First-principles data

formula; space group; functional; average volume per atom [Å^3/atom]; expt.
delafossite CuRhO2; R-3m; MACE-MPA-0+D3(BJ) (machine-learned potential); 11.9; volume 11.71 Å³/atom (diffraction)